Calculated properties

PdNiSn2 [#99] | LDA | near-Fermi-level density of states (DOS, window half-width ≈ 0.2 eV) 0.387 states/eV per atom | mean magnitude of the group velocity on the Fermi surface 6.047 10⁵ m/s
ordered Mg0.25Zn0.75Co [#123] | r²SCAN+SOC | near-Fermi-level density of states (DOS, window half-width ≈ 0.2 eV) 0.654 states/eV per atom | highest spin magnetic moment among all atomic sites 1.683 μ_B | maximum absolute m_orb over all atomic sites 0.085 μ_B
AlSr2NbO6 [#123], P4/mmm chemical order, 67% hetero-pairs | PBEsol | E_form -3.10 eV per atom
HfTi2N3 [#11] | rev-vdW-DF2 (remark: doubtful: it includes the strain energy of another functional's geometry) | E_form -1.93 eV per atom
Ni2AgCu2Al5 [#12], biaxially strained by -1.2% in the (010) plane | r²SCAN | near-Fermi-level density of states (DOS, window half-width ≈ 0.2 eV) 0.262 states/eV per atom | ⟨σ∥⟩ (tension positive) -3.283 GPa
In4HgS3 [P2/c] | SG4 | near-Fermi-level density of states (DOS, window half-width ≈ 0.4 eV) 0.294 states/eV per atom
CdHgSn2S4 [Fmm2], on the lattice of CdHgZn2S4 | r²SCAN | near-Fermi-level density of states (DOS, window half-width ≈ 0.2 eV) 0.265 states/eV per atom
ordered ScBiTe0.5Se0.5 [#99], biaxially strained by +1% in the (100) plane | r²SCAN | theoretical Eg 0.00 eV
NaLi3ZrSe2S2 [#35] | LDA | average volume per atom 24.2 Å³ per atom
Co3Pt2PdNi2 [Pmmm], +1.2% uniaxial strain along [001] | PBEsol | spectral reflectance at 589 nm 71.44 % | RI at 589 nm 2.571 | imaginary refractive index (589 nm) 4.822 | RI at 193 nm 1.207 | imaginary refractive index (193 nm) 1.700
NaDySSe [#160] | TASK | near-Fermi-level density of states (DOS, window half-width ≈ 0.2 eV) 1.138 states/eV per atom | mean magnitude of the group velocity on the Fermi surface 0.569 10⁵ m/s | spin polarization near EF -100 % | highest spin magnetic moment among all atomic sites 4.750 μ_B
Hf3Fe4Sn [#166] | PBEsol | average volume per atom 14.6 Å³ per atom
La2CoSiGe [#8], uniaxially strained by -2.4% along [100] | vdW-DF-C09 | near-Fermi-level density of states (DOS, window half-width ≈ 0.2 eV) 0.790 states/eV per atom
Al3NP2 [#156], lattice parameters set to Ga3NP2 values | r²SCAN (remark: doubtful: the result may have an error that comes from the set-up or the analysis) | mean distance between the Al site and its first-shell neighbors 2.221 Å
SrTaAsO6 [#149] | LDA (remark: doubtful: it includes the strain energy of another functional's geometry) | E_form -2.65 eV per atom
Na2CaBe2F8 [#166] | HSE06 (remark: doubtful) | direction-averaged hole mass mh (harmonic mean) 3.909 m_e
YScN2 [C2/m] | WC (remark: doubtful: it includes the strain energy of another functional's geometry) | E_form -1.94 eV per atom
Ti6ZnGa [#200], biaxially strained by +1.5% in the (001) plane | r²SCAN | near-Fermi-level density of states (DOS, window half-width ≈ 0.2 eV) 0.801 states/eV per atom | strain energy per atom 5.123 meV atom⁻¹ | ⟨σ∥⟩ (tension positive) 3.779 GPa
TaAu [Cmme] | MACE-MPA-0 (machine-learned potential) | lowest zone-centre optic mode frequency (negative when imaginary) 27.77 cm-1
GaScO3 [#160] | r²SCAN | average volume per atom 11.6 Å³ per atom
C12H16Cl2CuN4O8 [#2] | rVV10 (remark: doubtful: two programs disagree under rVV10) | highest spin magnetic moment among all atomic sites 0.581 μ_B
ordered Zn0.5Cd0.5S0.5Se0.25Te0.25 [#5] | GAM | median of the energy distribution of optical transitions 4.762 eV
Co5Ni4 [I4/mmm] | r²SCAN | magnetization M 1.31 Bohr magnetons per atom
ordered LiAl0.25Ga0.75O2 [#1] | r²SCAN | ρ_calc 3.845 g/cm^3 | ⟨dNN⟩ 1.852 Å | lattice parameter along the a axis 4.978 Å | lattice parameter b 5.368 Å | c lattice constant 6.335 Å | mean distance between the Li site and its first-shell neighbors 1.971 Å
NbAlMo6 [#123] | WC | near-Fermi-level density of states (DOS, window half-width ≈ 0.2 eV) 0.868 states/eV per atom
Pd2Co3Pt2Ni [#119], lattice parameters set to Fe2Co3Pt2Ni values | HSE12 | near-Fermi-level density of states (DOS, window half-width ≈ 0.2 eV) 0.287 states/eV per atom | spin polarization near EF -30.43 % | highest spin magnetic moment among all atomic sites 2.427 μ_B
KCaTi2O6 [#123] | SevenNet-0 (machine-learned potential) | E_form -2.71 eV per atom
Mn4FeGe [Cmmm] | PBEsol (remark: doubtful) | E_form -0.09 eV per atom
C3H5N5 [P21/c], at 2 GPa | r²SCAN+D3(BJ) | average volume per atom 7.9 Å³ per atom; vs experimental value: C3H5N5 (P21/c) at ambient pressure: volume 9.01 Å³/atom (298 K, diffraction)
TlNa4Cl5 [#71] | r²SCAN | bulk modulus B 25 GPa
KAlTe2 [#84], (001) plane strained biaxially by +3%, remaining dimensions unchanged | evGW0@PBEsol | theoretical Eg 3.81 eV
C13H6F4O4S [#19] | SevenNet-0+D3(BJ) (machine-learned potential) | E_form -0.50 eV per atom